We ran DFT (PBEsol) on stannite-type SnCdCu₂Te₄ (1.5 GPa) and found that its unit cell dimension a is 6.143 Å, its c-axis length is 12.17 Å, its crystal density is 6.282 g/cm3, its ⟨dNN⟩ is 2.594 Å, its shortest Te nearest-neighbour distance is 2.531 Å and its longest Te–X distance (X = first-shell neighbor) is 2.788 Å. In the lab, SnCdCu2Te4 (I-42m) at ambient pressure shows a = 6.198, c = 12.256 Å (powder). In the lab, SnCdCu2Te4 (tetragonal, I-42m) at ambient pressure shows a density of 6.1318 g/cm³ (calculated from lattice parameters, X-ray diffraction).